Calculated properties

ordered In₀.₅Al₀.₅N (space group P3m1, no. 156), (112̄0) face, 9.9 Å thin film; HSE06@PBE; calculated minimum vertical band gap 2.082 eV; vs observed: In0.5Al0.5N (alloy, wurtzite, P63mc): optical gap 2.56 eV (film, sputtered on sapphire, degenerate n-type 10^20-10^21 cm-3, Burstein-Moss shifted)
ordered In₀.₅Ga₀.₅Se (space group R3m, no. 160), atomically thin sheet, layer count 1; DFT-LDA; calculated minimum vertical band gap 1.524 eV
3C-CSi (space group F4̄3m, no. 216), (110) face, H-terminated 6.2 Å slab; HSE06@PBE; calculated minimum vertical band gap 3.459 eV; vs observed: bulk CSi (3C, F-43m): smallest direct gap 5.8 eV (X5v-X1c critical point transition, assigned with band calculation, reflectivity)
B3 MgO, (110) face, 8.0 Å thin film; DFT-LDA; calculated minimum vertical band gap 3.091 eV; vs observed: bulk MgO (Fm-3m): band gap 7.77 eV (reflectance)
LiCuBr₂ (lithium copper bromide) (space group P4̄m2, no. 115), atomically thin sheet, 4-layer; PBE+D3(BJ)+SOC; calculated minimum vertical band gap 1.938 eV
AgBiP₂Se₆ (space group R3̄, no. 148), atomically thin sheet, 3-layer; PBE0@PBE (remark: doubtful: the k-mesh, or the interpolation on it, may be too coarse); calculated minimum vertical band gap 2.815 eV; vs observed: AgBiP2Se6 (R-3): smallest direct gap 1.67 eV (at 20 K, by thermoreflectance, on a thin flake)
ordered Al₀.₄Ga₀.₆P (space group I4̄m2, no. 119); DFT-LDA; calculated minimum vertical band gap 1.442 eV
SSeW (space group Cm, no. 8), atomically thin sheet, 2-layer; HSE06@PBE; calculated minimum vertical band gap 2.128 eV; vs observed: SSeW (alloy, P63/mmc): optical gap 1.77 eV (1 layer, micro-photoluminescence peak)
ordered Hf₀.₅Ti₀.₅O₂ (space group Pc, no. 7), (010) face, 14.8 Å thin film; HSEsol; calculated minimum vertical band gap 4.622 eV
BiSb₃Se₂Te₄ (space group Cm, no. 8), atomically thin sheet, 2-layer; PBE+D3(BJ); calculated minimum vertical band gap 0.464 eV
MgS₂ (magnesium sulfide) (space group R3̄m, no. 166), (112̄0) face, 21.9 Å thin film; GGA-PBE; calculated minimum vertical band gap 1.120 eV
TiO₂ (titanium oxide), thin (101)-oriented layer, roughly 10 Å in thickness, outermost O sites occupied by Se; GGA-PBEsol; calculated minimum vertical band gap 0.920 eV
Al₂As₂InP (space group I4̄m2, no. 119), (100) face, 4.1 Å thin film; revTPSS; calculated minimum vertical band gap 1.765 eV
ilmenite-type LiNbO3 (space group R-3), (0001) surface, 14.2 Å film; optB88-vdW; calculated minimum vertical band gap 3.924 eV; vs observed: bulk LiNbO3 (R3c): smallest direct gap 3.8 eV (single crystal, optical absorption)
SnO₂ (tin oxide) (space group P3₁21, no. 152), (0001) face, 10.4 Å thin film; GGA-PBEsol; calculated minimum vertical band gap 1.807 eV; vs observed: bulk SnO2 (rutile, P42/mnm): band gap 3.8 eV (powder, UV-vis-NIR diffuse reflectance)
LiInO2 (space group I41/amd); HSE06@PBE; calculated minimum vertical band gap 4.031 eV
LaLuO₃ (lanthanum lutetium oxide) (space group P3m1, no. 156); PBE0@PBE; calculated minimum vertical band gap 6.803 eV; vs observed: LaLuO3 (perovskite, Pnma): optical gap 5.6 eV
Ga3As2P (space group I-4m2); PBE0@PBE; calculated minimum vertical band gap 2.276 eV
Pb₄SnSe₅ (lead tin selenide) (space group R3̄m, no. 166), (010) face, 4.3 Å thin film; GGA-PBEsol; calculated minimum vertical band gap 1.385 eV
InTe (indium telluride) (space group P6̄m2, no. 187), atomically thin sheet, 3-layer; HSE06@PBE; calculated minimum vertical band gap 1.220 eV; vs observed: InTe (P63/mmc): band gap 1.8 eV (film, 2 layers, scanning tunnelling spectroscopy)
ordered Sn₀.₂₅Si₀.₇₅ (space group C2/m, no. 12), (110) face, H-terminated 7.7 Å slab; GGA-PBE; calculated minimum vertical band gap 2.388 eV
BiF₃ (bismuth fluoride) (space group Pnma, no. 62), (100) face, 9.8 Å thin film; HSE; calculated minimum vertical band gap 5.843 eV
BiGeInTe₄ (space group R3m, no. 160), atomically thin sheet, layer count 1; HSEsol; calculated minimum vertical band gap 1.050 eV
ThOSe (space group P4/nmm), (100) surface, 6.0 Å film; DFT-LDA; calculated minimum vertical band gap 1.861 eV; vs observed: bulk ThOSe (P4/nmm): band gap 1.65 eV (single crystal, single-crystal optical absorption)